With GW (G0W0 from PBE), we obtain for 3R-BN a calculated band gap Eg of 5.78 eV. As measured, it has an optical gap of 5.95 eV (3-layer polytype, 8 K, micro-photoluminescence). With rev-vdW-DF2, we obtain for LaAlGe (space group I41md) a calculated band gap Eg of 0.00 eV. Experiment gives it a band gap of 0 eV (a metal, no gap). With PBEsol, we obtain for NbRuMo (space group P3m1) a calculated band gap Eg of 0.00 eV. Calculations on Ca3NCl3 (space group Pm-3m) with LDA (VWN) yield a calculated band gap Eg of 1.30 eV. With HSE06@PBE, we obtain for HfZrO4 (space group P-4m2) a calculated band gap Eg of 6.29 eV. With GW (G0W0 from PBE), we obtain for 2H-WSSe (space group P63mc) (remark: doubtful) a calculated band gap Eg of 1.12 eV. Experiment gives WSSe (P3m1) an optical gap of 1.9 eV (film, 1 layer, 0 K, photoluminescence). With SCAN, we obtain for NbPt2Te6 (space group C2/m) a calculated band gap Eg of 0.00 eV. With HSE06@PBE, we obtain for BaCaHf2O6 (space group Pm) (+2.25% uniaxial strain along [010]) a calculated band gap Eg of 5.23 eV. Calculations on Sn5C4Ge (space group R3m) (at 10 GPa) with PBEsol yield a calculated band gap Eg of 0.00 eV. Calculations on K2Ca2AsSb (space group P4mm) with PBE0@PBE yield a calculated band gap Eg of 2.60 eV. Calculations on Nb4TiN5 (space group I4/mmm) (+0.5% biaxial strain in the (100) plane) with PBE yield a calculated band gap Eg of 0.00 eV. With HSE06, we obtain for B1 AlN a calculated band gap Eg of 6.24 eV. In experiments on AlN (P63mc), the band gap is 6.1 eV (direct). Calculations on MnRh (space group Pm-3m) (-2% biaxial strain in the (001) plane) with revPBE yield a calculated band gap Eg of 0.00 eV. With PBE, we obtain for TiNiSi (space group F-43m) (+1.6% uniaxial strain along [111], other dimensions held) a calculated band gap Eg of 0.68 eV. With PBEsol, we obtain for TaP (space group P-6m2) a calculated band gap Eg of 0.00 eV. As measured, TaP (I41md) has a band gap of 0 eV (metallic, no gap). Calculations on GeSi3 (space group Pmn21) (-1.5% biaxial strain in the (010) plane) with GFN1-xTB (tight binding) yield a calculated band gap Eg of 0.25 eV. Calculations on AlBP2 (space group R3m) with LDA yield a calculated band gap Eg of 0.36 eV. Calculations on Hg5STe4 (space group R3m) with r2SCAN yield a calculated band gap Eg of 0.00 eV. Calculations on Hf2Si3C5 (space group P3m1) (+1% biaxial strain in the (11-20) plane) with HSE06@PBE yield a calculated band gap Eg of 1.93 eV. With PBEsol, we obtain for Sn2GeSiO8 (space group Cmmm) a calculated band gap Eg of 1.40 eV. Calculations on orthorhombic La2Ti2O7 (space group Cmc21) (-1.5% biaxial strain in the (010) plane) with r2SCAN+D3(BJ)-ATM yield a calculated band gap Eg of 3.21 eV. In the lab, unstrained La2Ti2O7 (P21) shows an optical gap of 4.0 eV. With HSE06@PBE, we obtain for orthorhombic tridymite (SiO2) (space group C2221) a calculated band gap Eg of 7.34 eV. In experiments on SiO2 (phase not stated), the band gap is 9.0 eV (300 K). With GW (G0W0 from LDA), we obtain for hexagonal GaN (+3.6% biaxial strain in the (0001) plane) a calculated band gap Eg of 2.34 eV. In the lab, unstrained GaN (P63mc) shows a band gap of 3.39 eV (bulk). With HSEsol, we obtain for gamma′-Co4N a calculated band gap Eg of 0.00 eV. With vdW-DF-cx, we obtain for PdAs2 (space group I4/mmm) (+2.4% biaxial strain in the (001) plane) a calculated band gap Eg of 0.00 eV. Calculations on KLaHf2Se6 (space group P4/mmm) with r2SCAN yield a calculated band gap Eg of 0.47 eV. With GW (G0W0 from PBE), we obtain for Ti2Ni2AlP (space group R3m) (remark: doubtful: the step to a band edge, which was taken from another method's bands, may not hold here) a calculated band gap Eg of 0.67 eV. Calculations on wurtzite CrSe with r2SCAN yield a calculated band gap Eg of 0.00 eV. With HSE06, we obtain for ScPb2NbO6 (space group P4/mmm) (on the lattice of LuPb2NbO6) a calculated band gap Eg of 2.51 eV. Experimentally, unstrained ScPb2NbO6 (alloy, Pm-3m) has a band gap of 3.2 eV (optical absorption edge). Calculations on CdMg4SSe4 (space group Imm2) with PBEsol yield a calculated band gap Eg of 2.22 eV. Calculations on ZrTi2N3 (space group P-3m1) (+0.75% uniaxial strain along [0001]) with rev-vdW-DF2 yield a calculated band gap Eg of 0.00 eV. Calculations on PtNiSi2 (space group P4mm) (+3% uniaxial strain along [100]) with r2SCAN+rVV10 yield a calculated band gap Eg of 0.00 eV.